| crystal | space group | measured | functional | result |
|---|---|---|---|---|
| Sr₃SiO | Pnma | band gap = 0.84 eV (powder, diffuse reflectance) | r²SCAN with spin–orbit coupling | r2SCAN gap with SOC 0.50 eV |
| RuIrZn₆ | Pmm2 | - | r²SCAN | interband ε2 at 3 eV 13; interband ε2 at 5 eV 11 |